Calculated properties

r2SCAN+D3(BJ) run on orthorhombic Al4Au4ZrHf3 (Imm2) finished: energy of formation = -0.62 eV/atom
r2SCAN meta-GGA run on Ge4RuP4 (P1) finished: volume = 18.1 Å³/atom
AM05 run on tetragonal ZnRhSc2 (P4/mmm) finished: density of states within about 0.2 eV of the Fermi level = 0.652 states/eV per atom
TASK run on SrCaI4 (P2/m), -1% biaxial strain in the (100) plane finished: theoretical band gap = 5.34 eV
DFT-LDA run on orthorhombic Zn4CdSe3Te2 (Imm2) finished: theoretical band gap = 0.71 eV
DFT-LDA run on tetragonal Li5PS (P4/mmm) finished: theoretical band gap = 1.35 eV
DFT (PBEsol) run on B2PSb (R3m), +0.5% uniaxial strain along [0001] finished: theoretical smallest direct gap = 0.993 eV
DFT (PBEsol) run on monoclinic Tl3Sr2BaS3Cl3 (Cm), biaxial ε_∥ = +1%, (001) plane finished: energy relative to the unstrained cell = 0.913 meV/atom, mean in-plane stress, positive in tension = 0.470 GPa
DFT (PBEsol) run on orthorhombic Mo2WNbSe8 (Pmm2) finished: density of states within about 0.4 eV of the Fermi level = 0.332 states/eV per atom
HSE06 hybrid DFT run on Zr3MnO (Pm-3m) finished: density of states within about 0.2 eV of the Fermi level = 0.510 states/eV per atom, spin polarisation near the Fermi level = -30.78 %, shear modulus (Hill average) = 65.33 GPa, Young's modulus (Hill average) = 169.2 GPa, elastic constant C11 = 223.6 GPa, elastic constant C12 = 94.35 GPa
SevenNet-l3i5 (machine-learned potential) run on monoclinic fergusonite NbLuO4 finished: energy of formation = -3.12 eV/atom
r2SCAN meta-GGA run on monoclinic La6As3P (Cm), ε_[100] = +1.5%, uniaxial finished: theoretical band gap = 0.00 eV
HISS run on tetragonal ZnPt2Sc (I4/mmm), ε_[100] = -1.5%, uniaxial finished: theoretical band gap = 0.00 eV
DFT (PBEsol) run on orthorhombic Sr2OIBr (Ima2), biaxial ε_∥ = -1.5%, (100) plane finished: lowest optical phonon at the zone centre (negative if imaginary) = 46.79 cm⁻¹, mean electronic relative permittivity = 3.841, long-wavelength refractive index (mean over directions) = 1.960
HSE06+D3 run on orthorhombic GeH3Cl (Cmc2_1), at 6 gigapascals finished: lowest optical phonon at the zone centre (negative if imaginary) = 68.15 cm⁻¹
SevenNet-l3i5 (machine-learned potential) run on orthorhombic Al2ZnCu5 (Cmmm) (remark: doubtful: it relaxed to a cell whose proportions differ from the given one's by over 8%) finished: lowest optical phonon at the zone centre (negative if imaginary) = 81.96 cm⁻¹
DFT (PBEsol) run on K3NaH2O2Cl2 (Pm) (remark: doubtful) finished: hole mass (harmonic mean over directions) = 2.945 m_e
HSE06 hybrid DFT run on orthorhombic Mo4CaBaO8 (Amm2) finished: energy of formation = -1.84 eV/atom
r2SCAN+SOC run on tetragonal Mo3WNb4 (P4/mmm) finished: density of states within about 0.2 eV of the Fermi level = 0.619 states/eV per atom
r2SCAN+SOC run on trigonal Ta6CN2 (P312) finished: volume = 13.4 Å³/atom
r2SCAN meta-GGA run on rhombohedral AlPt2Sr (R-3m) finished: phonon-limited resistivity at 300 K = 12.7 μΩ cm
DFT (PBEsol) run on cubic AlWTaTi (F-43m) finished: bulk modulus = 191 GPa
PET-MAD-S 1.6 (machine-learned potential) run on MnP-type IrSi (remark: doubtful: it relaxed to a cell whose proportions differ from the given one's by over 8%) finished: volume = 14.4 Å³/atom; vs lab value: volume = 13.99 Å³/atom (diffraction)
r2SCAN+D4 run on tetragonal Bi3S3O2 (I4/mmm), biaxial ε_∥ = +0.8%, (001) plane finished: energy relative to the unstrained cell = 1.641 meV/atom, mean in-plane stress, positive in tension = 1.576 GPa
optPBE-vdW run on tetragonal RuLaBN (P4/nmm) finished: density of states within about 0.2 eV of the Fermi level = 0.454 states/eV per atom
PET-MAD-S 1.6 (machine-learned potential) run on trigonal SnInCaH (P3m1) finished: shear modulus (Hill average) = 17.98 GPa, Young's modulus (Hill average) = 46.75 GPa, elastic constant C11 = 80.62 GPa, elastic constant C12 = 40.42 GPa, elastic constant C13 = 26.74 GPa, elastic constant C33 = 37.55 GPa
r2SCAN+rVV10 run on trigonal AlZnPd4Zr2 (P-3m1) finished: density of states within about 0.2 eV of the Fermi level = 0.613 states/eV per atom
TM run on hexagonal Ta6GeSi2 (P-62m) finished: energy of formation = -0.44 eV/atom
DFT (PBEsol) run on orthorhombic Al5Mo3 (Cmmm) finished: elastic Debye temperature = 481.4 K
DFT (PBEsol) run on cubic AlNiPtMg (F-43m) finished: volume = 13.7 Å³/atom
r2SCAN meta-GGA run on tetragonal ZrHfO4 (P-4m2), at 10 gigapascals finished: volume = 10.6 Å³/atom
DFT (PBEsol) run on rhombohedral CuMn2Y (R3m) (remark: doubtful: the run may have ended in a false, metastable or unconverged electronic or spin state; without LO-TO splitting) finished: top optical phonon = 334 cm-1